First-principles data

Cd$_{3}$MnAs$_{2}$I$_{2}$ (space group P3m1, #156), spins alternating (10-10) planes | PBEsol (remark: doubtful: the gap is so narrow that the bands may be crossed or inverted) | computed band gap: 0.08 eV
Al$_{2}$InGaO$_{6}$ (space group R3, #146) | MACE-MPA-0 (machine-learned potential) | shear modulus (Hill average): 94.74 GPa | Young's modulus (Hill average): 244.7 GPa | elastic constant C11: 355.3 GPa | elastic constant C12: 155.9 GPa | elastic constant C13: 108.5 GPa | elastic constant C33: 312.8 GPa
CsCl-type CoSi (space group Pm-3m) | PBE (remark: without LO-TO splitting) | top optical phonon: 264 cm-1; vs experimental value: CoSi (B20 cubic, P213): highest zone-centre phonon = 423.4 cm⁻¹ (single crystal, 40 K, inelastic neutron scattering)
MgCd$_{3}$S$_{2}$Se$_{2}$ (space group Amm2, #38), +1.2% biaxial strain in the (010) plane | PBEsol | mean electron mass: 0.11 m_e
RuRh (space group R-3m), -2.25% biaxial strain in the (11-20) plane, other dimensions held | r2SCAN | mean distance to the nearest neighbour: 2.630 Å | shortest distance from Ru to its first shell of neighbours: 2.630 Å | longest distance from Ru to its first shell of neighbours: 2.675 Å
NaSrNiO$_{3}$ (space group Cmce, #64) | r2SCAN | computed gap between filled and empty bands at the mesh's k-points, which can be wider than the band gap (0 if under 0.1 eV): 1.45 eV
HfZrTi$_{2}$O$_{8}$ (space group P2, #3), +1% uniaxial strain along [010] | r2SCAN | volume: 11.4 Å³/atom
NaPO3 (space group R3m), on the lattice of AgPO3 | PBE+D2 | computed band gap: 2.73 eV
Mg$_{2}$MoN$_{2}$F (space group P$\bar{6}$m2, #187) | PBEsol | volume: 11.3 Å³/atom
ScFe$_{6}$Ge$_{6}$ (space group P6/mmm, #191) | PBE | computed band gap: 0.00 eV
TiMoN2 (space group P63/mmc), -3% biaxial strain in the (0001) plane, other dimensions held | PBE | lowest optical phonon at the zone centre (negative if imaginary): 139.2 cm⁻¹
Ga$_{2}$Al$_{4}$PAs$_{5}$ (space group P3m1, #156) | PBE+D3(BJ) | computed smallest direct gap: 1.063 eV
Ti3Nb2WN6 (space group Cmmm) | PBE | density of states within about 0.4 eV of the Fermi level: 0.490 states/eV per atom
chalcopyrite CuGaSe2 (space group I-42d), +1% uniaxial strain along [110] | PBEsol | lattice constant a: 5.597 Å | lattice constant c: 11.01 Å | density: 5.609 g/cm³ | mean distance to the nearest neighbour: 2.396 Å | shortest distance from Ga to its first shell of neighbours: 2.434 Å | longest distance from Ga to its first shell of neighbours: 2.439 Å; vs experimental value: unstrained CuGaSe2 (chalcopyrite, I-42d): a = 5.61, c = 11 Å (298 K), density = 5.56 g/cm³
Fe$_{4}$PtNi$_{2}$ (space group R$\bar{3}$m, #166) | SCAN | density of states within about 0.2 eV of the Fermi level: 0.817 states/eV per atom | spin polarisation near the Fermi level: -67.07 % | largest spin moment on one atom: 3.101 μB
TiTa$_{2}$WCo$_{8}$ (space group P3m1, #156) | revTPSS (remark: doubtful) | volume: 12.0 Å³/atom
Rb2MnNiF8 (space group P21/c) | r2SCAN | largest spin moment on one atom: 2.970 μB
TiSnTaS$_{6}$ (space group P3m1, #156), +1% biaxial strain in the (0001) plane | LDA (VWN) | density of states within about 0.2 eV of the Fermi level: 0.309 states/eV per atom
HfSnO$_{4}$ (space group Pmn2$_{1}$, #31), at 20 GPa | revTPSS | volume: 11.3 Å³/atom
GaAl$_{5}$Sb$_{3}$As$_{3}$ (space group Pm, #6), +1.5% uniaxial strain along [001] | PBEsol | computed smallest direct gap: 0.454 eV
CsNa2 (space group P63/mmc) | PW91 | energy of formation: -0.08 eV/atom
h-boron nitride (space group P6$_{3}$/mmc, #194) | r²SCAN+rVV10 | computed band gap: 4.11 eV; vs experimental value: band gap = 6.4 eV (hexagonal, approximate)
YbCrMnBi2 (space group P3m1), +2% biaxial strain in the (0001) plane | PBE | volume: 27.3 Å³/atom
GaAlPAs (space group P3m1, #156) | PBEsol | volume: 21.5 Å³/atom
yttrium orthoaluminate (YAlO$_{3}$) (space group Imma, #74), -1% biaxial strain in the (001) plane | GLLB-SC | computed band gap: 7.73 eV
tungsten triselenide (WSe$_{3}$) (space group Pm$\bar{3}$m, #221) | PBE | bulk modulus: 76 GPa
FeCo$_{2}$NiB$_{4}$ (space group Amm2, #38), +1.2% uniaxial strain along [001] | PBEsol | volume: 7.7 Å³/atom
H$_{4}$GaNF$_{4}$ (space group I4/mcm, #140) | PET-MAD-S 1.6+D3(BJ) (machine-learned potential) | volume: 8.6 Å³/atom
CsLaCl$_{4}$ (space group R$\bar{3}$m, #166), at 1.5 GPa | rSCAN | computed band gap: 4.74 eV
Na$_{2}$CoV$_{3}$O$_{8}$ (space group R3c, #161) | r2SCAN | largest spin moment on one atom: 2.630 μB
W$_{4}$Se$_{7}$Te (space group Cm, #8), +1.6% uniaxial strain along [010], other dimensions held | PBE+D3(BJ) | hole mass (harmonic mean over directions): 0.865 m_e | energy relative to the unstrained cell: 2.919 meV/atom | uniaxial stress, positive in tension: 2.874 GPa
HZO (HfZrO$_{4}$) (space group Pc, #7), -1.6% biaxial strain in the (001) plane | LDA | computed band gap: 3.99 eV